DFT results

Compound; Symmetry; Case; Functional; Result; experiment
SrAc2MoO6; P21/c; -; r²SCAN+U; B_0 130 GPa; -
MgHgAs8; P21; -; DFT-r2SCAN; B_0 43 GPa; -
CaMn4O5; R-3m; -; r²SCAN+U; computed min. direct gap 2.41 eV; -
HgW2Re4Se8; P-1; -; DFT-HSE06; V/N 21.5 A^3/atom; -
half-Heusler ZrNiGe; F-43m; -; Meep, on r²SCAN with the gap of HSE06; "ER of the wire-grid polarizer (WGP) at 365 nm 51.9 dB; wire grid polarizer transmission (365 nm) 54 %"; -
Ti2Nb3W5Si8N22; P-6m2; -; DFT-r2SCAN; "density 7.30 g cm⁻³; energy relative to competing phases 34 meV per atom; atomization energy per atom 6.44 eV atom⁻¹; DOS at the Fermi level 0.10 per eV per atom"; -
Mg3P16Te3; Pmn21; -; an independent-particle absorption spectrum (r²SCAN+rVV10, shifted to HSE06's gap); "computed optical absorption edge minus bandgap 0.01 eV; optical anisotropy Δn (589 nm) 0.730; n at 589 nm 3.24"; -
TlLaIn4I4Br4; I-4; -; DFT-r2SCAN; "density 5.08 g cm⁻³; energy relative to competing phases 65 meV per atom; atomization energy per atom 2.91 eV atom⁻¹"; -
Bi2O3; Fd-3m; -; DFT-r2SCAN; V/N 18.1 A^3/atom; Bi2O3 (P-421c): volume = 16.91 Å³/atom (diffraction)
ScTi2Co2Sb3; Pmn21; -; r²SCAN+rVV10; B_0 119 GPa; -
Cs2AgNbTe4; Fddd; temperature: 300; r²SCAN+rVV10; "r2SCAN Boltzmann-transport lattice thermal conductivity κ_l along the best-conducting direction at 300 K 0.78 W/(m K); lattice contribution to the thermal conductivity at 300 K (directional average, single isotope per element, r2SCAN + BTE) 0.48 W/(m K); four-phonon scattering fraction for heat-carrying modes at 300 K from the Boltzmann transport equation with r2SCAN 14.7 %; r2SCAN BTE mean free path Λ_50 at 50% thermal conductivity accumulation at 300 K 13.8 nm; aa component of the lattice thermal conductivity tensor at 300 K (BTE with r2SCAN force constants) 0.78 W/(m K); BTE-calculated b-direction phonon thermal conductivity κ_ph at 300 K in r2SCAN 0.40 W/(m K)"; -
InSbS4; I-4; -; DFT-HSE06; computed E_g 2.78 eV; -
α-AlF3; R-3c; temperature: 300; DFT-r2SCAN; "r2SCAN Boltzmann-transport lattice thermal conductivity κ_l along the best-conducting direction at 300 K 25.59 W/(m K); lattice contribution to the thermal conductivity at 300 K (directional average, single isotope per element, r2SCAN + BTE) 20.69 W/(m K); four-phonon scattering fraction for heat-carrying modes at 300 K from the Boltzmann transport equation with r2SCAN 7.0 %; r2SCAN BTE mean free path Λ_50 at 50% thermal conductivity accumulation at 300 K 12.7 nm; aa component of the lattice thermal conductivity tensor at 300 K (BTE with r2SCAN force constants) 18.24 W/(m K); BTE-calculated b-direction phonon thermal conductivity κ_ph at 300 K in r2SCAN 18.24 W/(m K)"; AlF3 (phase not stated): thermal conductivity = 0.31 W/(m K) (cross-plane, 0.194-0.544 um film on sapphire)
CdAs2; Aea2; -; r²SCAN+rVV10; formation enthalpy -0.11 eV atom⁻¹; CdAs2 (I4122): formation enthalpy = -17.6 kJ/mol, or -0.0608 eV/atom (298.15 K)
PtPHSe; Pc; -; DFT-r2SCAN; total magnetic moment per atom 0.00 Bohr magnetons per atom; -
Ga2GeTe; Pmc21; -; r²SCAN+rVV10; formation enthalpy -0.21 eV atom⁻¹; -